Computed values

B2 PtAl
functional: EAM (force field)
volume: 15.4 Å³/atom

intermetallic TaRu4Al3 (Pmmm)
functional: DFT (LDA)
volume: 13.6 Å³/atom

magnesium scandium oxide MgSc2O4 (Imma)
functional: r²SCAN+D3(BJ)-ATM
volume: 11.7 Å³/atom

cobalt carbide Co2C (Pnnm)
functional: PET-OMat-S (machine-learned potential)
volume: 9.1 Å³/atom
experiment: volume 9.38 Å³/atom (diffraction)

tantalum niobium vanadium carbide Ta4NbVC3 (P3m1)
functional: DFT-HSE06
volume: 13.3 Å³/atom

C15 LaRu2 (Fd-3m)
functional: optPBE-vdW
volume: 19.3 Å³/atom
experiment: volume 19.10 Å³/atom (diffraction)

indium silicide In6Si5 (R-3c)
functional: revPBE0
volume: 24.1 Å³/atom

Sc2Se2Te (Immm), at 4 GPa
functional: MACE-MPA-0+D3(BJ) (machine-learned potential)
volume: 23.4 Å³/atom